When Au₅HfY₄ (P4/mmm, no. 123) is calculated with HSE (remark: doubtful), the density of states within about 0.2 eV of the Fermi energy is 0.496 states/eV per atom.
When AlAu₅NiRu (Pmm2, no. 25) (in the unit cell of RuNiCu₅Al) is calculated with GGA-PBEsol, the density of states within about 0.2 eV of the Fermi energy is 0.615 states/eV per atom.
When HgZn5S4Te2 (R3) is calculated with r2SCAN-L, the formation energy per atom is -0.7 eV per atom.
We ran HSE06+D3(BJ) on Pt₂S₁₀Ti₂V (P3̄m1, no. 164) (in the unit cell of VSn₂Pt₂S₁₀) and found that its largest single-site spin moment (m_max) is 1.180 μ_B.
When CCr (Fm3̄m, no. 225) (ε_biax = -2% in the (001) plane) is calculated with r²SCAN (remark: doubtful; without LO-TO splitting), the highest phonon wavenumber at q = 0 (without LO–TO splitting) is 527 1/cm.
When AlGeHSr (P3m1, no. 156) (ε_biax = +2% in the (101̄0) plane) is calculated with r²SCAN, the c is 5.090 Å, the ρ is 3.903 g/cc, the average nearest-neighbour interatomic distance is 2.122 Å, the shortest H–X distance (X in the first shell) is 1.735 Å, the maximum distance from H to its first-shell neighbors is 1.735 Å and the relative change in the (101̄0) interplanar spacing is -0.886 %. In the lab, unstrained AlGeHSr (P3m1) shows c = 4.969 Å (295 K, powder X-ray diffraction).
We ran v2-sregTM on Fe2OTeCl2 (Pmmn) (at 1 GPa) and found that its net magnetic moment μ is 1.2 μB per atom.
When CO₂ (Pbcn, no. 60) (4 GPa) is calculated with rVV10 (remark: doubtful), the harmonic mean of the directional hole effective masses is 2.184 m₀.
We ran N12 on HgFeRh4Al2 (P4/mmm) and found that its density of states within about 0.2 eV of the Fermi energy is 0.348 states/eV per atom, its spin polarization near the Fermi level is -40.86 % and its largest single-site spin moment (m_max) is 3.026 μ_B.
We ran SevenNet-0 (machine-learned potential) on Ti3MoCu3 (R3m) (remark: doubtful: it relaxed to a cell whose proportions differ from the given one's by over 8%) and found that its volume is 15 A^3/atom.
We ran rSCAN on CuHS (Aem2) and found that its harmonic mean of the directional hole effective masses is 0.577 m₀.
We ran r²SCAN on Au₂Cu₂Ni₅ (Immm, no. 71) and found that its net magnetic moment μ is 0.3 μB per atom.
When NbNi₂TiZn₂ (P3̄m1, no. 164) (ε_biax = +1.5% in the (0001) plane, all other strains zero) is calculated with WC, the density of states within about 0.2 eV of the Fermi energy is 0.503 states/eV per atom.
We ran optB88-vdW on BiBrPo (P3m1, no. 156) (+2% [112̄0] uniaxial strain) and found that its electron band mass is 0.13 m₀.
We ran GGA-PBEsol on CrMnPt6 (P4/mmm) and found that its density of states within about 0.2 eV of the Fermi energy is 1.147 states/eV per atom, its spin polarization near the Fermi level is 50.32 % and its largest single-site spin moment (m_max) is 3.617 μ_B.
We ran N12 on AgAlCu₅Rh (Pmm2, no. 25) (remark: doubtful: it includes the strain energy of another functional's geometry) and found that its formation energy per atom is 0.0 eV per atom.